| compound | symmetry | system | theory | remark | top zone-centre optical mode [1/cm] | observed |
|---|---|---|---|---|---|---|
| SnGe2C | R3m | - | PET-OMAD-S (machine-learned potential) | without LO-TO splitting | 598 | - |
| HfSiO4 | P4/nbm | - | DFT-PBEsol | without LO-TO splitting | 896 | HfSiO4 (I41/amd): highest zone-centre phonon = 1022 cm⁻¹ (powder, Raman spectroscopy) |
| Ba2N2H | C2/c | -1% biaxial strain in the (001) plane | DFT-PBEsol | without LO-TO splitting | 1336 | - |
| Sc2CS | R3m | -1% biaxial strain in the (0001) plane | SevenNet-0 (machine-learned potential) | without LO-TO splitting | 509 | - |
| α-Bi2Te3 | - | - | r2SCAN+D3(BJ) | without LO-TO splitting | 146 | highest zone-centre phonon = 134 cm⁻¹ (single crystal, 298 K, A1g Raman mode, bulk, Raman spectroscopy) |
| In3AlP3Sb | Pm | -1.2% uniaxial strain along [100] | PET-MAD-S 1.6 (machine-learned potential) | without LO-TO splitting | 414 | - |
| AgNb5 | Cmmm | +3% uniaxial strain along [100], other dimensions held | DFT-PBEsol | without LO-TO splitting | 223 | - |
| RuIrCaGe2 | I-4m2 | - | DFT-r2SCAN | without LO-TO splitting | 275 | - |
| Ag2CuSr3As3 | R32 | -3% biaxial strain in the (10-10) plane | PET-OMAD-S (machine-learned potential) | without LO-TO splitting | 241 | - |
| Ti5Te | Cmmm | - | DFT-r2SCAN | without LO-TO splitting | 276 | - |
| Hg2MgTe3 | Cmc21 | - | DFT-HSE06 | without LO-TO splitting | 246 | - |
| CoMgGe | P4/nmm | +1.5% biaxial strain in the (001) plane | DFT-r2SCAN | without LO-TO splitting | 287 | - |